SrAu2O4 (I41/a): theory against experiment

Lattice constant a
- calculated, PBE: 6.3 Å
- calculated, PBEsol: 6.177 Å
- calculated, LDA: 6.093 Å
- calculated, r2SCAN: 6.219 Å
- experiment: 6.182 Å (diffraction)
- experiment: 6.183 Å (powder X-ray diffraction)

Volume
- calculated, HSE06: 14.03 Å³/atom
- calculated, r2SCAN+D3(BJ): 13.85 Å³/atom
- calculated, r2SCAN+rVV10: 13.81 Å³/atom
- calculated, r2SCAN0: 13.78 Å³/atom
- calculated, LDA: 13.39 Å³/atom
- calculated, r2SCAN: 14.04 Å³/atom
- calculated, PBE+D3: 14.5 Å³/atom
- calculated, PBE: 14.53 Å³/atom
- calculated, SevenNet-0 (machine-learned potential): 14.7 Å³/atom
- calculated, PET-OMat-S (machine-learned potential): 14.58 Å³/atom
- calculated, revPBE: 14.96 Å³/atom
- calculated, HSEsol: 13.58 Å³/atom
- calculated, HISS+SOC: 13.82 Å³/atom
- calculated, PBEsol: 13.83 Å³/atom
- experiment: 13.88 Å³/atom (diffraction)

Lattice constant c
- calculated, PBE: 10.27 Å
- calculated, PBEsol: 10.15 Å
- calculated, r2SCAN: 10.21 Å
- calculated, LDA: 10.1 Å
- experiment: 10.17 Å (diffraction)